Simulation summary

CdMnCl4, sheet, +3.6% biaxial strain in its plane; PBEsol; VBM depth below vacuum 6.33 eV
AlBSb$_{2}$ (P$\bar{3}$m1); PBE+D3(BJ); cell volume per atom 21.9 Å3/atom
cubic ZrO2 (Fm-3m); PBE; theoretical minimum direct energy gap 3.872 eV [experiment: ZrO2 (monoclinic, P21/c): smallest direct gap = 5.3 eV (electron energy loss spectroscopy)]
Ru$_{2}$RhPt (P3m1); PBE; cell volume per atom 14.4 Å3/atom
ScBi$_{2}$FeO$_{6}$ (R3), (0001) biaxial strain, ε = +0.5%; PBEsol; theoretical energy band gap 0.85 eV
cubic BaTiO3 (Pm-3m), +2.25% shear strain between [110] and [001]; PBE0; theoretical energy band gap 3.85 eV [experiment: unstrained BaTiO3 (Pm-3m): band gap = 3.41 eV (thermal gap from high-temperature equilibrium conductivity (above 600 C), conductivity minimum vs PO2)]
MgHgS$_{2}$ (P$\bar{4}$m2); TPSS; cell volume per atom 24.9 Å3/atom
Cs$_{6}$O$_{2}$ICl (P$\bar{6}$m2); LDA; cell volume per atom 34.5 Å3/atom
CrSeO3F (P21/c); PBE+U; a 4.988 Å; b-axis lattice constant 5.313 Å; c 12.38 Å; angle between the a and c axes of the conventional cell 106.5 °
CdZnS$_{2}$ (P6$_{3}$mc), (10$\bar{1}$0) biaxial strain, ε = +2%; PBEsol (remark: doubtful); ε$_{∞}$ (isotropic average) 6.318; polarization-averaged long-wavelength refractive index 2.514
CdAs$_{2}$O$_{6}$ (P$\bar{3}$1m), (0001)-plane biaxial strain: +1.5%, cell clamped out of plane; PBEsol; minimum optical phonon frequency ω$_{min}$ at the Γ point (imaginary modes negative) 123.2 cm^-1; ε$_{∞}$ (isotropic average) 4.318; polarization-averaged long-wavelength refractive index 2.078; n$_{e}$ − n$_{o}$ -0.181
6H-SiC (P6$_{3}$mc), initially P63mc, polymorph 1; MEAM (force field); cell volume per atom 10.4 Å3/atom [experiment: volume = 10.36 Å³/atom (6-layer polytype, diffraction)]
GdYO$_{2}$ (R3m), (0001) biaxial strain, ε = +1%; PBE; a 3.814 Å; c 18.37 Å; crystal density 5.986 g cm⁻³; mean distance to the closest neighbouring atom 2.294 Å; min. Gd–1NN distance 2.348 Å; longest Gd bond length in the first coordination shell 2.380 Å
InAl$_{5}$N$_{5}$As (P3m1), in the unit cell of GaAl$_{5}$N$_{5}$As; rVV10; mean distance to the closest neighbouring atom 1.973 Å; average In-site bond length (3 nearest neighbors) 2.103 Å
MnP-type NiSi, (001) biaxial strain, ε = +0.8%; PET-OMat-S (machine-learned potential) (remark: doubtful: it relaxed to a cell whose proportions differ from the given one's by over 8%); total energy per atom referenced to zero strain 1.178 meV atom⁻¹; average in-plane stress (tensile positive) 1.932 GPa
SnGeSi2O8 (C2); HSE06@PBE; theoretical minimum direct energy gap 5.252 eV
Ruddlesden–Popper Ca$_{3}$Mn$_{2}$O$_{7}$ (Cmc2$_{1}$); r2SCAN; longest Mn bond length in the first coordination shell 1.922 Å
PbFeO2 (P4/mmm); LDA; formation energy -0.65 eV per atom
RbLiTaNbO$_{6}$ (R3), in the unit cell of KLiTaNbO$_{6}$; PBEsol; mean distance to the closest neighbouring atom 2.008 Å; average Rb-site bond length (12 nearest neighbors) 2.800 Å
Zr$_{4}$Al$_{2}$CN (P$\bar{3}$m1), (0001)-plane biaxial strain: +2.4%, cell clamped out of plane; PBEsol; density of states within about 0.2 eV of the Fermi energy 0.342 states/eV per atom; total energy per atom referenced to zero strain 18.30 meV atom⁻¹; average in-plane stress (tensile positive) 7.255 GPa
Zr$_{3}$S$_{2}$Se$_{4}$ (C2/m); PBE+D3(BJ) (remark: without LO-TO splitting); maximum zone-center phonon frequency (no LO-TO splitting) 302 cm^-1
Sc8InGaAl2N12 (P-1), -1.5% biaxial strain in the (001) plane; HSE06; theoretical minimum direct energy gap 1.909 eV
K2WAgBr6 (Fm-3m, cubic); PET-OMat-S (machine-learned potential); formation energy -0.96 eV per atom
Cs$_{3}$Cl$_{2}$Br (Immm), -3.6% strain applied along the [100] axis; PBEsol; a 4.764 Å; b-axis lattice constant 7.023 Å; c 15.22 Å; crystal density 3.584 g cm⁻³; mean distance to the closest neighbouring atom 3.441 Å; min. Br–1NN distance 3.511 Å